Calculated properties

formula; symmetry; system; theory; remark; result; expt.
Li3S2; P-3m1; gap: HSE06, wavelength: 350, thickness: 500; r2SCAN with independent particles and HSE06's gap, where absorption reaches 1 per μm; 1.33 eV above the gap; photon energy at which the absorption coefficient reaches 1 μm⁻¹ 4.15 eV; -
NaSbO2; C2/c; -; DFT-HSE06; -; volume 16.4 Å³/atom; -
Ba3V2O8; R-3m; -; DFT-r2SCAN; -; "mass per unit volume 5.16 g/cm^3; energy above the lowest-energy combination of other phases -141 meV atom⁻¹; energy of cohesion 6.08 eV per atom"; density 5.14 g/cm³ (hexagonal, 298 K)
PdBi; P63/mmc; -; DFT-r2SCAN; -; volume 22.6 Å³/atom; volume 22.04 Å³/atom (diffraction)
Ga5Si9As6; P-4m2; -; DFT-r2SCAN; -; net magnetic moment μ 0.00 μB/atom; -
Rb6Zn2O5; C2/m; -; r2SCAN+rVV10; -; calculated EP at the smallest direct gap 0.94 eV; -
Li2BaSiS4; I-42m; -; DFT (LDA); -; "TD-DFT optical penetration depth δp at λ = 30.4 nm 158.1 nm; TD-DFT optical penetration depth δp at λ = 58.4 nm 13.9 nm; R(30.4 nm) from TDDFT 0.27 %; R(58.4 nm) from TDDFT 8.5 %; attenuation length at λ = 30.4 nm normalized to its value at λ = 58.4 nm 11.4"; -
Ca2PtBi; P4/mmm; -; DFT-PBE; -; volume 25.9 Å³/atom; -